Calculated properties

[r²SCAN] PdPtB (space group P2/m), +1.5% biaxial strain in the (001) plane: volume = 13 Å³/atom
[BEEF-vdW] Zr3NiGe2Si2 (space group Pmm2), at 10 GPa: volume = 16 Å³/atom
[MACE-MPA-0 (machine-learned potential)] GdSc2ZnN (space group P4/mmm), at 7.5 GPa: volume = 17 Å³/atom
[r²SCAN] Ru7Ga3 (space group C2/m): volume = 14 Å³/atom
[r²SCAN] Nb3Ag2 (space group P63/mmc): volume = 20 Å³/atom
[SevenNet-0 (machine-learned potential)] Mg2ZnSe2Te (space group I-4m2): volume = 28 Å³/atom
[PET-OMat-S (machine-learned potential)] Ag3BrI2 (space group Imm2): volume = 35 Å³/atom
[PBEsol] Ag3P11 (space group Cm), at 4.5 GPa: volume = 19 Å³/atom; vs measured: Ag3P11 (Cm) at ambient pressure: volume = 20.31 Å³/atom (diffraction)
[PBEsol] Cr3NiP4 (space group P-1) (remark: not the ground state): volume = 12 Å³/atom
[PBEsol+D3(BJ)] Au2Ga2S3Te (space group C2): volume = 22 Å³/atom
[PET-MAD-S 1.6 (machine-learned potential)] Nb4N3 (space group R-3m): volume = 12 Å³/atom
[HSE03] SrMoS3 (space group Pm-3m): volume = 21 Å³/atom
[vdW-DF3-opt1] TiSnPt2S8 (space group P2/m): volume = 19 Å³/atom
[PET-OMAD-S (machine-learned potential)] CdSn3Te4 (space group R-3m): volume = 30 Å³/atom
[SG4] ScAl3N4 (space group P-43m): volume = 11 Å³/atom
[r²SCAN] MnCo8 (space group I4/mmm): volume = 11 Å³/atom